DFT results

Compound	Space group	Case	Method	Remark	Result	experimental value
AgNO3	R-3c	+3% shear strain between [0001] and [11-20]	PBEsol+D3(BJ)	-	calculated smallest direct gap 1.829 eV	-
Tl2PdHgCl6	C2/m	-	PBEsol0	-	calculated smallest direct gap 3.602 eV	-
BaSi2	P4332	-	hybrid DFT (HSE06)	-	calculated smallest direct gap 0.384 eV	BaSi2 (Pnma): smallest direct gap = 1.39 eV (film, 500 nm, 295 K, direct absorption edge from photocurrent spectrum)
Ca2BaP2	P-3m1	-	r2SCANh	-	calculated smallest direct gap 2.354 eV	-
InPS4	I-4	-	HLE17	-	calculated smallest direct gap 2.943 eV	band gap = 3.44 eV
Li2AgBiBr6	R3	+1% biaxial strain in the (0001) plane	HSE12s	-	calculated smallest direct gap 4.034 eV	-
Mg2CdZn2Te5	I-4m2	-	DFT-LDA	-	calculated smallest direct gap 1.362 eV	-
Ga3BP4	P-4m2	-	hybrid DFT (HSE06)	-	calculated smallest direct gap 1.448 eV	-
AlIn4As5	I-4m2	on the lattice of In4AlP5	hybrid DFT (HSE06)	-	calculated smallest direct gap 1.398 eV	-
ZnMg3O4	Pm	-	hybrid DFT (HSE06)	-	calculated smallest direct gap 4.304 eV	-
AlScN2	P-4m2	-2% biaxial strain in the (001) plane	DFT (r2SCAN)	-	calculated smallest direct gap 3.446 eV	-
rhombohedral tungsten(IV) sulfide	-	-	HSE06+D3(BJ)	-	calculated smallest direct gap 2.527 eV	smallest direct gap = 2.06 eV (3R, 77 K, A exciton transition energy, exciton binding not added)
MgP2O6	C2/m	on the lattice of MgAs2O6	hybrid DFT (HSE06)	-	calculated smallest direct gap 6.441 eV	-
ScLiTe2	R-3m	-	DFT-LDA	-	calculated smallest direct gap 1.034 eV	-
AtCl3	Cmc21	+3.6% shear strain between [100] and [001]	HSE06+D3	doubtful: it relaxed to a cell whose proportions differ from the given one's by over 8%	calculated smallest direct gap 2.522 eV; energy relative to the unstrained cell 0.344 meV/atom; shear stress 0.087 GPa	-
Zn2BeSe3	Imm2	on the lattice of BeZn2S3	DSH	-	calculated smallest direct gap 3.852 eV	-
AuScGe	F-43m	+1.6% uniaxial strain along [111]	GW (G0W0@HSE06)	-	calculated smallest direct gap 1.072 eV	-
ZnAlBO4	I-4	+1.6% biaxial strain in the (001) plane	hybrid DFT (HSE06)	-	calculated smallest direct gap 6.191 eV	-
In2ZnGeO6	P-3m1	-	HSE06+D3(BJ)	-	calculated smallest direct gap 0.740 eV	-
Zn4CdS3Se2	R3m	-	DSH	-	calculated smallest direct gap 2.810 eV	-
PtS2	R-3m	-3.6% biaxial strain in the (0001) plane	rev-vdW-DF2	-	calculated smallest direct gap 1.029 eV	-
GaIn6AlN8	P3m1	on the lattice of ScIn6GaN8	MGGAC	-	calculated smallest direct gap 0.545 eV	-
Sc2Ga2BN5	Imm2	on the lattice of Ga2Al2BN5	DD-RSH-CAM	-	calculated smallest direct gap 3.876 eV	-
CdLi2GeBr6	R3	on the lattice of Li2CdSnBr6	hybrid DFT (HSE06)	-	calculated smallest direct gap 3.569 eV	-
AlGa2PAs2	I-4m2	-0.8% biaxial strain in the (001) plane	hybrid DFT (HSE06)	-	calculated smallest direct gap 2.300 eV	-
alpha-ZrBaP2O8	C2/m	-	r2SCAN0	-	calculated smallest direct gap 7.383 eV	-
NaRbO	R-3m	-	hybrid DFT (HSE06)	-	calculated smallest direct gap 1.601 eV	-
Ag2GeS2Te	Cmc21	+3% shear strain between [010] and [001]	hybrid DFT (HSE06)	-	calculated smallest direct gap 1.412 eV; energy relative to the unstrained cell 1.125 meV/atom; shear stress 0.470 GPa	-
Zn3HgS3Se	R3m	-	B3LYP	-	calculated smallest direct gap 1.867 eV; shear modulus (Hill average) 27.35 GPa; Young's modulus (Hill average) 71.14 GPa; elastic constant C11 98.60 GPa; elastic constant C12 39.19 GPa; elastic constant C13 35.50 GPa	-
wurtzite zinc telluride	-	-	BEEF-vdW	-	calculated smallest direct gap 1.007 eV	ZnTe (P63mc): band gap = 2.3 eV (nanostructure, micro-photoluminescence of single nanowires at room temperature)
Ge3C5	P1	-	HISS+SOC	doubtful	calculated smallest direct gap 2.167 eV	-
AlSeH	P1	on the lattice of GaSeH	evGW0@r2SCAN	-	calculated smallest direct gap 4.141 eV	-